Calculations on ordered Hg0.5Zn0.5S0.5Se0.5 (P3m1, trigonal) with CHGNet 0.3.0+D3(BJ) (machine-learned potential) (remark: without LO-TO splitting) yield an ω_max(Γ) of 269 cm-1.

Calculations on Ag1 Cs2 F6 Sb1 (Fm-3m, cubic) with PBE0@PBE yield a calculated bandgap energy of 4.48 eV.

Calculations on wurtzite MgSe (P63mc) with DFT (r2SCAN) yield a calculated bandgap energy of 3.36 eV. Experimentally, MgSe (zinc blende, F-43m) has a band gap of 4.05 eV (300 K).

With DFT (r2SCAN), we obtain for berlinite (aluminium phosphate) (under 10 GPa pressure) a calculated bandgap energy of 6.90 eV. Experimentally, AlPO4 (phase not stated) at ambient pressure has an optical gap of 8.1 eV.

With MACE-MPA-0 (machine-learned potential), we obtain for ordered MgSn0.5Ge0.5O3 (Cm, monoclinic) a cell volume per atom of 12.2 Å3/atom.

Calculations on ordered Cd0.2Zn0.8S0.2Se0.8 (Imm2, orthorhombic) (strained +3.6% in shear between [001] and [100]) with DFT (r2SCAN) yield an electron effective mass m* of 0.13 mₑ.

Calculations on ordered Ga0.5Al0.5N (P3m1, trigonal) ([11-20] axis strained by -2.25%, remaining dimensions unchanged) with GW (G0W0@PBE) yield a calculated bandgap energy of 4.54 eV.

With PBE+U, we obtain for Co1 K1 O4 Pb1 (Pnma, orthorhombic) an E_f of -1.36 eV/atom.

With DFT (PBEsol), we obtain for rutile-type silicon dioxide (remark: doubtful) a calculated lowest direct bandgap of 5.166 eV. Experimentally, SiO2 (P42/mnm) has an optical gap of 8.75 eV (single crystal, 290 K, optical absorption threshold).

With DFT (PBEsol), we obtain for BaBrI (F-43m) (at 8 GPa) an a of 7.407 Å, a ρ of 5.624 g cm⁻³, an average nearest-neighbor distance of 3.208 Å, a shortest I–neighbor distance in the first coordination shell of 3.208 Å, a maximum first-shell I–neighbour separation r_max of 3.208 Å and a relative change in volume ΔV/V_0 of -18.45 %. Measurements on BaBrI (Pnma) find a density of 5.2 g/cm³ (single crystal, Eu-doped).

Calculations on C6 Ge1 Si5 (P3m1, trigonal) ([11-20] axis strained by +3%, remaining dimensions unchanged) with GLLB-SC yield a hole eff. mass (directional harmonic avg.) of 0.624 mₑ.

Calculations on Mg2Cd2Zn3O7 (R3m) (-1.2% biaxial strain in the (0001) plane) with DFT (PBE) (remark: doubtful: the gap is so narrow that the bands may be crossed or inverted) yield a calculated bandgap energy of 0.08 eV.

Calculations on Co3 Fe5 (Im-3m, cubic) with DFT (PBEsol) yield a net magnetization of 2.28 μB/atom.

Calculations on Mg1 Te3 Zn2 (Imm2, orthorhombic) with DFT (PBEsol) (remark: without LO-TO splitting) yield an ω_max(Γ) of 261 cm-1.

With MACE-MPA-0 (machine-learned potential), we obtain for Fe1 Ni2 Rh1 (Fm-3m, cubic) an E_f of 0.08 eV/atom.

Calculations on ordered Mg0.5Zn0.5O (Pmn2_1, orthorhombic) ([010] axis strained by -3%, remaining dimensions unchanged) with MACE-MPA-0 (machine-learned potential) yield an E_strain of 6.678 meV per atom and a uniaxial stress σ (positive in tension) of -5.833 GPa.